Task: estimate the SevenNet-0 (machine-learned potential) result for Y₆Al₂CN in P4/mmm, no. 123.
Answer: lowest optical-branch frequency at the BZ center (negative for an imaginary mode) 49.89 cm^-1

When NiAs (P63/mmc) is measured, the volume is 14.07 Å³/atom (diffraction).
Task: estimate the DFT (r2SCAN) result for nickeline (nickel arsenide).
Answer: volume 14.1 Å3/atom

Task: estimate the hybrid DFT (HSE06) result for PbNb₆S₁₆ in Amm2, no. 38 (at 4 GPa).
Answer: volume 21.2 Å3/atom

Task: estimate the r²SCAN+SOC result for Ir₂VAl in Fm3̄m, no. 225.
Answer: magnetization M 0.49 μ_B/atom

Q: What does DFT (LDA) give for Hf₂TiRu in P4/mmm, no. 123 (remark: doubtful: it includes the strain energy of another functional's geometry)?
A: The formation enthalpy is -0.32 eV per atom.

Task: estimate the DFT (LDA) result for MoRh6Sn in P4/mmm.
Answer: DOS near EF (about ±0.2 eV) 0.641 states/eV per atom

Q: What does PET-OMat-S (machine-learned potential) give for Sc3Au2Hg in P4/mmm?
A: The elastic stiffness coefficient c44 is 43.83 GPa, the νH is 0.332, the polycrystalline P-wave velocity is 3.700 km s⁻¹, the S-wave velocity of the polycrystalline material is 1.857 km s⁻¹ and the Debye characteristic temperature from elastic data is 226.8 K.

Q: What does DFT (r2SCAN) give for Al₅BNP₃As₂ in Pm, no. 6?
A: The volume is 17.7 Å3/atom.

Q: What does hybrid DFT (HSE06) give for Ba2ZnSeO6 in Fm-3m (+1.2% uniaxial strain along [001])?
A: The calculated E_gap is 1.37 eV.

Task: estimate the PET-OMat-S+D3(BJ) (machine-learned potential) result for NaCaLuH₆ in P6̄, no. 174 (biaxial ε∥ = +0.8%, (112̄0) plane).
Answer: E_strain 0.464 meV atom⁻¹ and mean in-plane stress σ∥ (positive = tensile) 0.925 GPa

Task: estimate the DFT-PBEsol result for Al₆Si₅ in R3̄c, no. 167 (+2% axial strain along [0001] at fixed cross-section).
Answer: average electron effective mass 0.25 m₀

Q: What does PET-OMAD-S (machine-learned potential) give for MgZnInAl₂ in I4mm, no. 107?
A: The formation enthalpy is 0.03 eV per atom.

As measured, unstrained NaCl (Fm-3m) has a band gap of 9.0 eV.
Task: estimate the GW (G₀W₀@PBE) result for sodium chloride (biaxial ε∥ = +1.5%, (110) plane).
Answer: calculated smallest direct gap 7.912 eV

Q: What does PET-OMAD-S (machine-learned potential) give for ordered W₀.₅Mo₀.₅O₃ in P4/mmm, no. 123 (remark: without LO-TO splitting)?
A: The ω_max(Γ) is 934 cm^-1.

Task: estimate the DFT-PBEsol result for BaLa₂Nb₂O₉ in I4/mmm, no. 139 (-0.5% uniaxial deformation along [100]).
Answer: volume 13.9 Å3/atom

Q: What does SevenNet-l3i5 (machine-learned potential) give for Hf₄Pt₃Au in Pm, no. 6?
A: The volume is 19.1 Å3/atom.

Q: What does rev-vdW-DF2 give for Hf₂PtS₂Se₄ in Cm, no. 8 (+2% axial strain along [001] at fixed cross-section)?
A: The average electron effective mass is 1.41 m₀.

Task: estimate the SG4 result for wolframite-type GaTaO4 in P2/c (+1% biaxial strain in the (001) plane) (remark: doubtful).
Answer: harmonic average of the effective mass of holes over crystal directions 2.190 m₀

Task: estimate the DFT (r2SCAN) result for La2Rh4CoAs3 in P-4m2 (remark: doubtful).
Answer: spin polarization near EF -25.69 % and highest spin magnetic moment among all atomic sites 2.120 μB

Task: estimate the DFT (r2SCAN) result for BeZn₂Se₂Te in P3m1, no. 156.
Answer: average electron effective mass 0.15 m₀

Task: estimate the DFT-PBEsol result for HfVCoSi₂ in I4̄m2, no. 119.
Answer: theoretical density 7.584 g cm⁻³, average nearest-neighbor distance 2.465 angstrom, unit cell dimension a 3.574 angstrom, c 11.81 angstrom and average distance from the V site to its 8 nearest neighbors 2.766 angstrom

Q: What does DFT-PBEsol give for EuZnIn in Imm2, no. 44 (biaxial ε∥ = -0.8%, (001) plane)?
A: The distance from In to its farthest first-shell neighbor is 3.372 angstrom and the out-of-plane strain normal to (001) is 0.673 %.

Q: What does PBEsol+DMFT give for Fe5Ge in P-3m1 (+0.5% biaxial strain in the (11-20) plane)?
A: The maximum dynamically screened moment of a d shell in the paramagnetic state is 2.267 μB and the max. instantaneous d moment is 2.569 μB.

Task: estimate the PBEsol+D3(BJ) result for K2AuAgTe2 in C2/m.
Answer: volume 33.0 Å3/atom